Calculated properties

monoclinic LiAg₂NbSe₃S in Cm; GGA-PBEsol; transverse speed of sound in a polycrystal 1.449 km/s; elastic Debye temperature 158.9 K
Zn6S3Se2Te in P-4m2; HSE; computed smallest direct gap 2.123 eV
trigonal ordered Zn₀.₅Hg₀.₅Te in P3m1, under biaxial strain of -3% in the (112̄0) plane; GGA-PBEsol; volume 30.3 Å³ per atom
trigonal TaTiSi₂C₄ in P3m1; GGA-PBEsol; lowest optical phonon at the zone centre (negative if imaginary) 71.32 cm⁻¹
ZrPdGe in F-43m, on the lattice of TiPdGe; GGA-PBEsol; lowest optical phonon at the zone centre (negative if imaginary) 228.4 cm⁻¹; birefringence (extraordinary less ordinary index) 0.000
CuPt-ordered In₀.₅Al₀.₅P in R3m, P = 3 GPa; GW (G0W0 from PBEsol); computed band gap 1.91 eV [measured: In0.5Al0.5P (alloy, F-43m): smallest direct gap 2.69 eV (film, 5 K)]
orthorhombic Hf₃GeC in Cmcm, with the lattice vectors of Hf₃SiC; r²SCAN (remark: without LO-TO splitting); top optical phonon 641 cm⁻¹
SrAg2Zn2 in I4/mmm; GGA-PBEsol; density of states within about 0.2 eV of the Fermi level 0.457 states/eV per atom; Drude plasma energy (mean over directions) 5.907 eV; Drude plasma energy (in the basal plane) 5.958 eV; Drude plasma energy (along c) 5.802 eV; resistivity times mean free path, ρλ (mean over directions) 11.76 10⁻¹⁶ Ω m²; resistivity times mean free path, ρλ (in the basal plane) 11.41 10⁻¹⁶ Ω m²